| compound | space group | system | method | energy of formation [eV per atom] | measured |
|---|---|---|---|---|---|
| YbAgSn | P-6m2 | - | DFT-r2SCAN | -0.58 | - |
| tetragonal barium tantalum nitride (BaTaN2) | P4/nmm, #129 | - | r²SCAN+rVV10 | -1.24 | - |
| trigonal TaSeS | P3m1, #156 | - | DFT-r2SCAN | -1.04 | - |
| orthorhombic Os2NaO2Br6 | Immm, #71 | - | optB86b-vdW | -0.70 | - |
| monoclinic ordered HfSe0.5S2.5 | Pm, #6 | - | HSE06+D3 | -1.38 | - |
| TiMoRu2As2 | P-4m2 | - | DFT-r2SCAN | -0.51 | - |
| CaPt | Cmcm | - | DFT-r2SCAN | -0.94 | - |
| hexagonal tantalum tungsten carbide (TaW3C4) | P-6m2, #187 | - | DFT-r2SCAN | -0.19 | - |
| trigonal calcium zinc arsenide (CaZn2As2) | P-3m1, #164 | - | r²SCAN+rVV10 | -0.80 | - |
| orthorhombic niobium tungsten molybdenum sulfide (NbW2MoS8) | Pmm2, #25 | - | vdW-DF3-opt2 | -0.98 | - |
| Cu3Au-type InZr3 | - | - | DFT-PBE | -0.25 | - |
| trigonal calcium zinc antimonide (CaZn2Sb2) | P-3m1, #164 | - | r²SCAN+rVV10 | -0.55 | - |
| Hg3Te2I2 | C2 | no spin | r²SCAN+rVV10 | -0.29 | - |
| tetragonal scandium copper silicide (ScCuSi) | P4/nmm, #129 | - | DFT-r2SCAN | -0.66 | - |
| tetragonal Ca3Cu2CN4 | P-4m2, #115 | - | DFT-r2SCAN | -0.71 | - |
| Cu2SiTe3 | Imm2 | - | r²SCAN+rVV10 | -0.09 | - |
| tetragonal vanadium oxide (V2O5) | P4, #75 | NM calculation | DFT-r2SCAN | -2.46 | V2O5 (Pmmn): formation enthalpy = -1551 kJ/mol (powder, 298 K, standard enthalpy quoted from the CRC Handbook) |
| tetragonal copper zinc hafnium telluride (Cu2ZnHfTe4) | P-42m, #111 | - | DFT-PBE | -0.44 | - |
| BeP2O6 | P1 | - | r²SCAN+rVV10 | -2.50 | - |
| rhombohedral indium gallium hafnium sulfide (InGaHfS5) | R3m, #160 | - | r²SCAN+rVV10 | -1.16 | - |
| Rb2TiBr6 | Fm-3m | - | r²SCAN+rVV10 | -1.71 | formation enthalpy = -1505 kJ/mol (powder, 298.15 K, National Bureau of Standards evaluation of solution calorimetry) |
| tetragonal barium hafnium sulfide (Ba2HfS4) | I4/mmm, #139 | - | DFT-r2SCAN | -2.24 | - |
| orthorhombic Mg-Hg compound Mg2Hg | Pnma, #62 | - | DFT-r2SCAN | -0.23 | Mg2Hg (phase not stated): formation enthalpy = -79.9 kJ/mol (298 K, Knudsen effusion mass spectrometry) |
| tetragonal ordered NaMg0.5Hg0.5Sb | P-4m2, #115 | - | DFT-r2SCAN | -0.43 | - |
| γ-glycine (C2H5O2N) | - | - | vdW-DF2 | -0.55 | formation enthalpy = -528.6 kJ/mol (298.15 K, Active Thermochemical Tables evaluation) |
| orthorhombic RuAsP | Pmn21, #31 | - | r²SCAN+rVV10 | -0.58 | - |
| cubic Ca-Au compound CaAu | Pm-3m, #221 | - | DFT-PBEsol | -0.75 | - |
| Cs2NaAlP2 | Ibam | - | vdW-DF3-opt2 | -0.62 | - |
| trigonal MgB2C2 | P-3m1, #164 | - | DFT-r2SCAN | -0.02 | - |
| Cr3SbSe6 | R-3 | - | r²SCAN+rVV10 | -0.66 | - |
| 1T-ZrSe2 | P-3m1, #164 | - | r²SCAN+D4 | -1.58 | - |
| rhombohedral thallium bismuth sulfide (TlBiS2) | R-3m, #166 | - | r²SCAN+rVV10 | -0.50 | - |